We ran r2SCAN+rVV10 on Cs$_{5}$S$_{2}$Cl [Pna2$_{1}$] and found that its atomic volume is 39.6 Å³/atom. We ran DFT (PBE) on MnP-type ruthenium monophosphide and found that its atomic volume is 13.6 Å³/atom. When Na$_{5}$Li intermetallic [P$\bar{6}$m2] is calculated with r2SCAN meta-GGA, the ΔH$_{f}$ is 0.02 eV/atom. When iron tetrafluoride [Cmcm] is calculated with r2SCAN+U, the net spin moment is 0.00 Bohr magnetons per atom. We ran HSE06 hybrid DFT on KNaSO$_{4}$ [Ama2] and found that its ΔH$_{f}$ is -1.89 eV/atom. We ran r2SCAN+rVV10 on potassium gadolinium telluride (KGdTe$_{2}$) [R$\bar{3}$m] and found that its net spin moment is 0.00 Bohr magnetons per atom. When ordered LaTe$_{0.5}$S$_{1.5}$ [Pma2] is calculated with r2SCAN+rVV10, the atomic volume is 25.0 Å³/atom. We ran HSEsol on TlCu4S3 [P4/mmm] and found that its theoretical bandgap is 0.00 eV. When rubidium manganese cobalt hydride (Rb$_{2}$Mn$_{2}$Co$_{2}$H$_{13}$) [Cm] is calculated with r2SCAN meta-GGA, the atomic volume is 9.5 Å³/atom. When Sc$_{2}$CuGa$_{8}$ intermetallic [P4/mmm] is calculated with r2SCAN meta-GGA, the incompressibility is 85 GPa. When ErBi$_{2}$O$_{4}$I [P4/mmm] is calculated with DFT (PBE), the ρ is 8.59 g/cm3 and the energy above the convex hull of competing phases is -34 meV/atom. We ran HSE06 hybrid DFT on chalcopyrite AgInSe2 [I-42d] and found that its theoretical lowest direct bandgap is 0.93 eV. Experimentally, AgInSe2 (I-42d) has a band gap of 1.2 eV (chalcopyrite, direct). We ran r2SCAN meta-GGA on Ta$_{6}$MnNi$_{2}$ intermetallic [I4/mcm] (no spin) and found that its ΔH$_{f}$ is -0.13 eV/atom. When CaFeGeO5 [C2/c] is calculated with r2SCAN meta-GGA, the theoretical lowest direct bandgap is 0.56 eV. When lead cobalt technetium oxide (PbCoTc$_{2}$O$_{6}$) [R3] is calculated with r2SCAN+U, the theoretical lowest direct bandgap is 1.45 eV. We ran a learned potential, on a structure that the potential relaxed and DFT didn't on Be$_{2}$GeB$_{2}$O$_{7}$ [Imm2] and found that its volume after relaxation with a machine-learning interatomic potential instead of DFT is 7.98 Å³/atom, its formation energy from a machine-learning potential on its own relaxed structure without DFT relaxation is -2.606 eV/atom and its MLIP energy above competing phases (MLIP-relaxed structure, no DFT relaxation) is 75 meV/atom. We ran HSE06 hybrid DFT on NaZnSb [P-6m2] and found that its atomic volume is 28.0 Å³/atom. Measurements on NaZnSb (P4/nmm) find a volume of 24.61 Å³/atom (diffraction). We ran r2SCAN+U, with Eu²⁺ and U = 5 eV on alpha-europium(II) metaborate and found that its position of the lowest unoccupied 4f level (r2SCAN+U) is 13.6 eV and its r2SCAN+U energy of the highest occupied 4f state is 3.0 eV. We ran r2SCAN+D4 on AlBr2Cl [P21/c] and found that its ρ is 2.88 g/cm3 and its energy above the convex hull of competing phases is 31 meV/atom. When ruthenium vanadium oxide (RuVO$_{4}$) [Cmmm] is calculated with r2SCAN meta-GGA, the ρ is 5.90 g/cm3, the energy above the convex hull of competing phases is 34 meV/atom, the atomisation energy per atom is 5.60 eV/atom and the DOS(E$_{F}$) is 0.45 per eV per atom. When ScCrF5 [C2/c] is calculated with r2SCAN+U (remark: the magnetic order is undecided), the net spin moment is 0.57 Bohr magnetons per atom. When copper sulfide (Cu$_{3}$S$_{8}$) [R$\bar{3}$] is calculated with r2SCAN+rVV10, the ρ is 3.96 g/cm3, the atomisation energy per atom is 3.46 eV/atom and the DOS(E$_{F}$) is 0.66 per eV per atom. We ran DFT (PBE) on niobium iron arsenide (NbFeAs) [F$\bar{4}$3m] and found that its ΔH$_{f}$ is -0.52 eV/atom. When gallium chromium tungsten oxide (GaCrWO$_{6}$) [Cmmm] is calculated with r2SCAN+U, the maximum on-site magnetic moment is 2.39 μ_B, the magnetization is 0.00 T and the energy change from FM to the most stable non-FM ordering is -10 meV per magnetic atom. When copper platinum oxide (CuPt$_{11}$O$_{16}$) [P$\bar{4}$2m] is calculated with r2SCAN meta-GGA, the ρ is 11.84 g/cm3, the energy above the convex hull of competing phases is 22 meV/atom, the atomisation energy per atom is 4.57 eV/atom and the DOS(E$_{F}$) is 0.57 per eV per atom. We ran r2SCAN+D4 on P$_{4}$Se$_{4}$ [C2/c] and found that its atomic volume is 25.8 Å³/atom. We ran DFT (PBE) on TaS$_{2}$Cl$_{2}$ [C2/m] and found that its ΔH$_{f}$ is -1.03 eV/atom. We ran HSE06 with spin-orbit coupling on IrPSe [P2$_{1}$3] and found that its theoretical bandgap is 2.22 eV. When cerium nickel iridium hydride (CeNiIrH$_{2}$) [P6$_{3}$/mmc] is calculated with r2SCAN meta-GGA, the ρ is 10.07 g/cm3, the energy above the convex hull of competing phases is 54 meV/atom, the atomisation energy per atom is 4.61 eV/atom and the DOS(E$_{F}$) is 0.32 per eV per atom. When V$_{3}$CN [C2/m] is calculated with r2SCAN meta-GGA, the theoretical bandgap is 0.00 eV. When potassium bismuth tin selenide (K$_{2}$Bi$_{2}$SnSe$_{6}$) [P$\bar{3}$1m] is calculated with HSE06 hybrid DFT, the theoretical bandgap is 1.31 eV. When TaPd$_{2}$ intermetallic [Immm] is calculated with DFT (PBE), the ρ is 13.72 g/cm3, the energy above the convex hull of competing phases is -17 meV/atom, the atomisation energy per atom is 5.65 eV/atom and the DOS(E$_{F}$) is 0.61 per eV per atom.